Hf2RhGa (Pmmm) by DFT-LDA (remark: doubtful: it includes the strain energy of another functional's geometry) → ΔE_f -0.61 eV atom⁻¹
Au2Ni3Sn2 (C2/m), uniaxial strain ∥ [001]: -1.5% by GGA-PBE → density of states N(E) averaged over approximately E_F ± 0.2 eV 0.689 states/eV per atom, elastic strain energy 1.271 meV/atom, tension-positive uniaxial stress -1.404 GPa
Ba3Ti2ZrO9 (Cmmm), -2.4% (001) biaxial strain, out-of-plane dimension fixed by GGA-PBE (remark: doubtful) → hole effective mass (harmonic mean over directions) 1.272 mₑ
germanium-II by GGA-PBE → density of states N(E) averaged over approximately E_F ± 0.2 eV 0.411 states/eV per atom, mean magnitude of the group velocity on the Fermi surface 13.39 10⁵ m/s, ΔE relative to P63/mmc 210.8 meV/atom
LaZn2 (Imma), +1.6% biaxial strain in the (001) plane, other dimensions held by GGA-PBEsol → calculated energy band gap 0.00 eV
TaNb4 (Fmmm), keeping the TaMo4 lattice by GGA-PBE → density of states N(E) averaged over approximately E_F ± 0.2 eV 1.345 states/eV per atom
TaVW2 (Pmmm) by optB88-vdW → volume per atom 15.9 Å³ per atom
In4P2AsSb (I-42m) by PET-OMat-S (machine-learned potential) → polycrystalline longitudinal sound velocity 4.018 km/s, transverse sound velocity v_t of the polycrystalline aggregate 2.217 km/s, Debye temperature Θ_D from the average sound velocity 237.8 K
fluorite-type strontium dichloride (Fm-3m), +2% (001) biaxial strain, out-of-plane dimension fixed by GGA-PBEsol → calculated E_g^dir 5.290 eV; vs experiment: unstrained SrCl2 (Fm-3m): band gap = 7.5 eV (Cl K and L2)
Nb3VSe4Te4 (P3m1), ε_biax = +3% in the (10-10) plane by PBE+D3(BJ) → cell length c 26.02 Å, mass per unit volume 6.894 g/cm^3, mean nearest-neighbor separation 2.656 Å, shortest Nb–X distance (X in the first shell) 2.591 Å, longest Nb bond length in the first coordination shell 2.792 Å, (10-10) out-of-plane strain -1.802 %
h-MgO (P63/mmc) by DFT-LDA (remark: doubtful: it includes the strain energy of another functional's geometry) → energy difference ΔE vs. the rock salt (B1) structure 79.67 meV/atom
KNO3 (R32) by GGA-PBE → ΔE relative to Pnma 24.47 meV/atom